First-principles data

Formula & Symmetry & Case & Method & Remark & Result & experiment \\
\hline
TlGaTe₂ & I4/mcm & - & vdW-DF-cx & - & formation energy -0.3 eV per atom & - \\
Heusler Ni₂NbGa & - & - & B3LYP & - & formation energy -0.4 eV per atom & - \\
CsCeCdSe₃ & Cmcm & - & vdW-DF3-opt2 & - & magnetic moment 0.2 μB per atom & - \\
Cs₂KMnF₆ & Fm3̄m & - & MS2 & in the listed cell's axes, as a mean over any domains of the calculated I4/mmm structure & elastic constant C11 69.9 GPa; elastic constant C12 20.2 GPa; elastic constant C13 20.2 GPa; elastic constant C33 69.9 GPa; elastic constant C44 14.4 GPa; elastic constant C66 14.4 GPa & - \\
rhombohedral AgTaO₃ & R3c & r2SCAN-optimized structure & PBE0 & - & calculated band gap 4.2 eV & - \\
hexagonal Ce₃Al & - & - & r²SCAN+rVV10 & - & formation energy -0.2 eV per atom & formation enthalpy = -22 kcal/mol (298 K) \\
orthorhombic LaInO₃ & - & - & HSEsol & - & volume 14 Å³ per atom & volume = 13.97 Å³/atom (295 K, diffraction) \\
rock-salt YSb & - & - & r²SCAN+D4 & - & lattice constant a 6.189 Å & a = 6.165 Å (diffraction) \\
cubic diamond (C) & - & - & DFT (r2SCAN) & - & TO phonon at Γ 1324 cm⁻¹; LO phonon at Γ 1324 cm⁻¹ & zone-centre TO phonon = 1333 cm⁻¹ (diamond, single crystal, Raman spectroscopy), zone-centre LO phonon = 1331 cm⁻¹ (diamond, Raman) \\
Zr₅Ge₃ & P6₃/mcm & - & B3LYP & - & formation energy -0.8 eV per atom & - \\
magnesite (MgCO₃) & - & - & DFT (LDA) & of the electrons alone, at long wavelengths & refractive index 1.69; birefringence 0.191 & refractive index = 1.634 (calcite type, geometric mean of ordinary (twice) and extraordinary indices), size of the birefringence = 0.191 (magnesite, at 589 nm) \\
Rb3Nb2AsSe11 & Cc & - & r²SCANh & - & volume 30 Å³ per atom & volume = 29.12 Å³/atom (diffraction) \\